Computed values

At the DFT-r2SCAN level, triclinic AgCuAlTe3 (space group P1, #1) (on the lattice of AgMnAlTe3) shows a calculated E_gap of 0.0 eV. According to DFT (LDA), LaCoH6 (space group R-3m) (-1.5% biaxial strain in the (0001) plane) has a volume of 8 Å^3/atom. At the DFT (LDA) level, Zn5STe4 (space group R3m) (+3.38% shear strain between [11-20] and [0001]) shows a strain energy of 2.169 meV/atom and a tangential stress of 0.804 GPa. At the DFT-r2SCAN level, cubic VMo (space group Pm-3m, #221) (1 + 1 superlattice) shows a N(E) within ~0.4 eV of EF of 0.836 states/eV per atom, an intraband plasma frequency ωp (isotropic average) of 7.905 eV and a directionally averaged resistivity–mean free path product of 6.164 10⁻¹⁶ Ω m². According to DFT-PBEsol, GaAlNAs (space group P2221) has a formation energy of -0.4 eV atom⁻¹. According to DFT (LDA), trigonal Tl3Ga3S3Te2Se (space group P31m, #157) (remark: without LO-TO splitting) has a highest optical phonon frequency at Γ of 258 cm⁻¹. According to DFT-r2SCAN, monoclinic Rb3In2I5 (space group C2/m, #12) (remark: doubtful) has a reciprocal of the direction-averaged inverse hole effective mass of 2.121 m₀. At the MACE-MPA-0 (machine-learned potential) level, monoclinic CsCuTe (space group P21/m, #11) shows a largest normal-mode wavenumber at the simulation cell's Brillouin-zone center of 274.0 cm⁻¹. At the PET-OMat-S (machine-learned potential) level, AgAlTe2 (space group Pmn21) (+1.6% biaxial strain in the (100) plane) shows a volume of 32 Å^3/atom. In the lab, unstrained AgAlTe2 (I-42d) shows a volume of 29.31 Å³/atom (diffraction). According to DFT-HSE06, rhombohedral Fr4ZnSb2 (space group R-3m, #166) (remark: without LO-TO splitting) has a highest optical phonon frequency at Γ of 271 cm⁻¹. According to HSE12, rhombohedral Zn2Ga2O5 (space group R3m, #160) has a me* of 0.27 m₀. According to SCAN, rhombohedral HgBe3S3Se (space group R3m, #160) has a calculated direct band gap of 1.603 eV.